First-principles data

Task: estimate the r2SCAN+rVV10 result for LaPrS$_3$ [#62] (remark: 4f moments left out).
Answer: magnetic moment per atom 0.00 μB/atom

Task: estimate the spin-polarised G0W0 from HSE06 (with r2SCAN+U's spin-orbit coupling added) result for ZnFe(CO$_3$)$_2$ [#148] (start: HSE06).
Answer: fundamental gap from one-shot GW on top of HSE06 including spin–orbit effects 5.25 eV, splitting between majority- and minority-spin CBMs (HSE06-based G0W0, SOC included) 0.00 eV and offset of the lowest unoccupied d level above the conduction band edge from HSE06-based G₀W₀ including spin-orbit coupling 0.29 eV

Q: What does PBEsol give for La$_4$Bi$_2$Te [#139]?
A: The modulus of rigidity is 28 GPa and the Young's modulus E is 73 GPa.

Task: estimate the r2SCANh result for BaSmCuS$_3$ [#63].
Answer: electronic part of the relative permittivity (ε$_{el}$) 5.75, wavenumber of the lowest optical phonon at the Γ point 56 1/cm and ω$_{max}$(Γ) with LO–TO splitting 322 1/cm

Task: estimate the r2SCAN+rVV10 result for Cs$_2$ReCl$_6$ [#225].
Answer: volume 29.2 Å3/atom
When it is measured, the volume is 29.96 Å³/atom (diffraction).

Q: What does HSE06 give for ordered Ga$_{0.125}$Al$_{0.875}$N [#8]?
A: The enthalpy of formation is -1.39 eV per atom.

Q: What does an independent-particle absorption spectrum (r2SCAN, shifted to HSE06's gap) give for Cd$_3$Ga$_2$Ge$_3$O$_{12}$ garnet?
A: The IPA birefringence Δn(0) in the static limit is 0.000, the spread in the absorption edge across light polarizations is 0.00 eV, the n(0) (IPA) is 1.90, the electronic contribution to the relative permittivity at the independent-particle level is 3.63, the α at λ = 589 nm is 0.00 per μm and the birefringence at 589 nm (if below the direct band gap) is 0.000.
In the lab, it shows a refractive index of 1.96 (at 589 nm).

Task: estimate the Boltzmann equation in r2SCAN+rVV10 result for ordered ZnSiSb$_{0.5}$As$_{1.5}$ [#5].
Answer: wave-like tunneling fraction of the lattice thermal conductivity at room temperature from the Boltzmann transport equation with r2SCAN 0.42 %, r2SCAN Boltzmann-transport lattice thermal conductivity anisotropy (highest/lowest direction) at room temperature 1.11, κ$_{lat}$ along the lowest-conductivity axis (T = 300 K, BTE, r²SCAN) 16.42 W/mK, mean relative phonon linewidth at room temperature (BTE, r2SCAN) 0.53 % and κ$_l$,avg (300 K, phonon BTE, r2SCAN) 17.11 W/mK